{"compound": "CsTlIn₂Te₄", "space_group": "I422", "method": "HSE06", "calculated direct band gap [eV]": 2.28}
{"compound": "YCrCl₆", "space_group": "R3", "method": "r2SCAN+rVV10", "calculated direct band gap [eV]": 2.74}
{"compound": "gallium vanadate", "space_group": "I4̄", "method": "r2SCAN", "calculated direct band gap [eV]": 4.03}
{"compound": "lithium metaborate", "space_group": "P4̄m2", "method": "HSE06", "calculated direct band gap [eV]": 8.41, "crystallographic density Dx [g cm⁻³]": 2.96, "E_compound − E_competing phases [meV per atom]": 167, "experiment": "LiBO2 (P21/c): optical gap 7.56 eV (vacuum-UV transmission cutoff); LiBO2 (phase not stated): density 2.18 g/cm³ (298 K, monoclinic)"}
{"compound": "LiBaTaSe₄", "space_group": "I4̄", "method": "r2SCANh", "calculated direct band gap [eV]": 2.41, "crystallographic density Dx [g cm⁻³]": 4.96}
{"compound": "Y₄As₂Te₃", "space_group": "P3̄m1", "method": "HSE06", "calculated direct band gap [eV]": 1.14}
{"compound": "MgSn₂F₆", "space_group": "P2₁/c", "method": "HSE06", "calculated direct band gap [eV]": 5.34}
{"compound": "cubic potassium hexafluoromanganate", "method": "HSE06", "calculated direct band gap [eV]": 5.80}
{"compound": "lutetium oxyfluoride", "space_group": "P3̄m1", "system": "no spin", "method": "HSE06+D3", "calculated direct band gap [eV]": 6.67, "crystallographic density Dx [g cm⁻³]": 9.29}
{"compound": "Ba₄Cd₃O₄S₃", "space_group": "R3m", "method": "HSE06", "calculated direct band gap [eV]": 3.02}
{"compound": "La2NiPtO6", "space_group": "P21/c", "method": "r2SCAN+U", "calculated direct band gap [eV]": 2.30}
{"compound": "LaAu₃S₃", "space_group": "P6₃22", "system": "no spin", "method": "r2SCAN+D4", "calculated direct band gap [eV]": 1.15}